Cs4SiS4 (P42/nmc); r²SCAN+rVV10; calculated minimum direct band gap: 3.13 eV
SrAlCmO4 (I4mm); DFT (r2SCAN); calculated minimum direct band gap: 3.57 eV
Ce4US10 (cerium uranium sulfide) (I4/m); hybrid DFT (HSE06); calculated minimum direct band gap: 1.53 eV
C10H10Na2O8S2 (P21/c); hybrid DFT (HSE06); calculated minimum direct band gap: 3.75 eV; calculated Eg^SOC: 3.75 eV
FeGeS (P21/c); hybrid DFT (HSE06); calculated minimum direct band gap: 1.49 eV; calculated Eg^SOC: 1.45 eV
K2MnU2Se6 (C2/m); hybrid DFT (HSE06); calculated minimum direct band gap: 1.90 eV
C8H6O5Pb (P21/c); hybrid DFT (HSE06); calculated minimum direct band gap: 4.16 eV; calculated Eg^SOC: 4.13 eV; calculated smallest same-k valence-to-conduction gap with SOC: 4.13 eV
Ga3O3N (Pm); hybrid DFT (HSE06); calculated minimum direct band gap: 2.58 eV; calculated Eg^SOC: 2.54 eV
Li2ScInS4 (lithium scandium indium sulfide) (P2/m); DFT (r2SCAN); calculated minimum direct band gap: 2.00 eV
MgNb2O4 (magnesium niobium oxide) (Pbcm); GW (G₀W₀@r²SCAN); calculated minimum direct band gap: 2.42 eV; spectral weight of the quasiparticle peak at the VBM: 0.76; quasiparticle renormalization factor Z at the CBM: 0.77; calculated Eg^SOC: 2.09 eV; calculated smallest same-k valence-to-conduction gap with SOC: 2.37 eV
C12H18O2S (C2); hybrid DFT (HSE06); calculated minimum direct band gap: 4.59 eV; calculated Eg^SOC: 4.59 eV
titanium(IV) nitrate (Ti(NO3)4) (P21/c); hybrid DFT (HSE06); calculated minimum direct band gap: 4.72 eV; calculated Eg^SOC: 4.69 eV
potassium hexafluorotitanate (K2TiF6) (P-3m1); hybrid DFT (HSE06); calculated minimum direct band gap: 7.15 eV; calculated Eg^SOC: 7.15 eV
Mn6O5F7 (P1); hybrid DFT (HSE06); calculated minimum direct band gap: 2.04 eV
AlAgSiO4 (I-4); hybrid DFT (HSE06); calculated minimum direct band gap: 4.58 eV; calculated Eg^SOC: 3.99 eV
Tl2TbDyS4 (P2/m); hybrid DFT (HSE06) (remark: 4f levels left out); calculated minimum direct band gap: 2.34 eV; calculated Eg^SOC: 1.94 eV; calculated smallest same-k valence-to-conduction gap with SOC: 2.32 eV
AgBi2InSe5 (Cmc21); hybrid DFT (HSE06); calculated minimum direct band gap: 1.39 eV; calculated Eg^SOC: 1.05 eV; calculated smallest same-k valence-to-conduction gap with SOC: 1.05 eV
C10H10ClNO3 (P21); hybrid DFT (HSE06); calculated minimum direct band gap: 4.56 eV; calculated Eg^SOC: 4.54 eV
zinc-blende CdTe (F-43m); GW (G₀W₀@r²SCAN); calculated minimum direct band gap: 1.80 eV; spectral weight of the quasiparticle peak at the VBM: 0.77; quasiparticle renormalization factor Z at the CBM: 0.79; calculated Eg^SOC: 1.54 eV; calculated smallest same-k valence-to-conduction gap with SOC: 1.54 eV [expt.: band gap = 1.49 eV (300 K), band gap = 1.44 eV]
CaCrAs2O7 (P21/c); r²SCAN+U; calculated minimum direct band gap: 1.58 eV
KLiHg2Br6 (potassium lithium mercury bromide) (R-3); hybrid DFT (HSE06); calculated minimum direct band gap: 3.49 eV; calculated Eg^SOC: 3.36 eV; calculated smallest same-k valence-to-conduction gap with SOC: 3.36 eV
LaAgSe2 (lanthanum silver selenide) (P212121); hybrid DFT (HSE06); calculated minimum direct band gap: 2.38 eV; calculated Eg^SOC: 2.37 eV
KAgHgCl4 (potassium silver mercury chloride) (P21/m); r²SCAN+rVV10; calculated minimum direct band gap: 2.30 eV; calculated Eg^SOC: 2.25 eV
Rb2GaTe3O12 (R-3m); hybrid DFT (HSE06); calculated minimum direct band gap: 0.30 eV